First-principles data

Task: estimate the DFT-PBE result for the (010) face of MoNb in Cmmm (9.1 Å slab).
Answer: electron work function 4.46 eV

Q: What does RPBE give for bismuth incorporated on the silicon sublattice (site 1 of 3) in 6H-SiC (sublattice concentration 1/24) (remark: doubtful: it includes the strain energy of another functional's geometry)?
A: The substitution energy E_sub is 6.21 eV.

Task: estimate the PET-OMat-S (machine-learned potential) result for AlInS₃ in R3c.
Answer: ΔEf -0.74 eV atom⁻¹

Q: What does DFT-PBEsol give for FeAsS in P21/c?
A: The a-axis length is 5.656 Å, the b lattice parameter is 5.587 Å and the lattice parameter c is 5.678 Å.
Measurements on FeAsS (P21/c) find a = 5.761, b = 5.684, c = 5.767 Å (single crystal, 298 K, single-crystal X-ray diffraction, on the paper's own axes).